Simulation summary

cristobalite-type BPO4 (No. 82); hybrid DFT (HSE06); unit cell dimension a 4.388 Å; length of lattice vector c 6.651 Å; vs experiment: a = 4.334 Å (high-cristobalite type)
Tl4CdI6 (P4/mnc); BLYP (remark: it relaxed far from the starting structure); unit cell dimension a 10.190 Å; length of lattice vector c 10.407 Å; vs experiment: a = 9.232, c = 9.601 Å (293 K, diffraction)
FeB-type HfSi (No. 62); optB88-vdW; unit cell dimension a 6.915 Å; length of lattice vector b 3.789 Å; length of lattice vector c 5.249 Å; vs experiment: a = 6.889, b = 3.772, c = 5.223 Å (diffraction, on the paper's own axes)
cubic V4GaS8; PBE+D3; unit cell dimension a 9.533 Å; vs experiment: a = 9.665 Å (295 K, synchrotron powder X-ray diffraction)
kagome Sn2Fe3; r2SCANh; unit cell dimension a 5.350 Å; length of lattice vector c 20.477 Å; vs experiment: a = 5.344, c = 19.845 Å (rhombohedral)
orthorhombic In2Ba2Se5 (No. 61); DFT-PBE; unit cell dimension a 12.491 Å; length of lattice vector b 13.864 Å; vs experiment: a = 12.225, b = 13.657, c = 13.182 Å (diffraction, on the paper's own axes)
Heusler SnCuRh2 (No. 225); BEEF-vdW; unit cell dimension a 6.251 Å; vs experiment: a = 6.146 Å (L21 Heusler, powder, 298 K)
URu2Si2 (I4/mmm); HSEsol; unit cell dimension a 4.128 Å; length of lattice vector c 9.450 Å; vs experiment: a = 4.142, c = 9.559 Å (diffraction)
tetragonal Sn2Pd (No. 142); vdW-DF3-opt2; unit cell dimension a 6.546 Å; length of lattice vector c 24.666 Å; vs experiment: a = 6.492, c = 24.363 Å (tetragonal, powder XRD)
NdTe2 (P4/nmm); r2SCAN+D4; unit cell dimension a 4.504 Å; length of lattice vector c 9.102 Å; vs experiment: a = 4.413, c = 9.026 Å (diffraction)
trigonal N6H24Sb4S3O12F12 (No. 143); PBE+D3; unit cell dimension a 17.162 Å; length of lattice vector c 7.536 Å; vs experiment: a = 16.993, c = 7.514 Å (trigonal, single crystal, 153 K, X-ray diffraction)
hcp Sc; SCAN; unit cell dimension a 3.280 Å; length of lattice vector c 5.345 Å; vs experiment: a = 3.31 Å (hexagonal)
A15 AlNb3; optB86b-vdW; unit cell dimension a 5.167 Å; vs experiment: a = 5.18 Å (A15, metastable, argon jet quenched from 1940 C)
La2O2(SO4) (C2/c); DFT (r2SCAN); unit cell dimension a 14.409 Å; length of lattice vector b 4.288 Å; length of lattice vector c 8.389 Å; lattice angle β 107.05 degrees; vs experiment: a = 14.349, b = 4.285, c = 8.386 Å (powder, neutron and X-ray diffraction, on the paper's own axes)
1T-HfTe2 (No. 164); optB88-vdW; unit cell dimension a 3.982 Å; length of lattice vector c 6.763 Å; vs experiment: a = 3.951, c = 6.658 Å
trigonal SbI3; LAK; unit cell dimension a 7.697 Å; length of lattice vector c 22.121 Å; vs experiment: a = 7.48 Å (BiI3 type)
trirutile CoSb2O6; r2SCANh; unit cell dimension a 4.651 Å; length of lattice vector c 9.281 Å; vs experiment: a = 4.649, c = 9.276 Å (trirutile)
orthorhombic Cr3B4 (No. 71); optB88-vdW; unit cell dimension a 2.937 Å; length of lattice vector b 2.931 Å; length of lattice vector c 13.012 Å; vs experiment: a = 2.949, b = 2.992 Å (powder, X-ray diffraction, on the paper's own axes)
YAuGe (P63mc); DFT-PBE; unit cell dimension a 4.471 Å; length of lattice vector c 7.357 Å; vs experiment: a = 4.41, c = 7.309 Å (diffraction)
alpha-BiB3O6 (No. 5); revTPSS; unit cell dimension a 6.951 Å; length of lattice vector b 5.360 Å; length of lattice vector c 6.613 Å; lattice angle β 105.26 degrees; vs experiment: a = 7.116, b = 4.993, c = 6.508 Å (monoclinic, crystal structure from earlier work, on the paper's own axes)
monoclinic Na2Zn3Se4O12 (No. 15); optB86b-vdW; unit cell dimension a 12.119 Å; length of lattice vector b 6.690 Å; length of lattice vector c 14.709 Å; lattice angle β 90.55 degrees
monoclinic Nb2Rb3AsSe11 (No. 9); r2SCAN+D4; unit cell dimension a 15.172 Å; length of lattice vector b 13.352 Å; length of lattice vector c 10.090 Å; lattice angle β 99.74 degrees
tetragonal Ag5CsTe3 (No. 136); revPBE+D3; unit cell dimension a 14.432 Å; length of lattice vector c 4.474 Å; vs experiment: a = 14.672, c = 4.601 Å (diffraction)
Lu (P63/mmc); r2SCAN+D4; unit cell dimension a 3.468 Å; length of lattice vector c 5.591 Å; vs experiment: a = 3.505, c = 5.553 Å (hexagonal)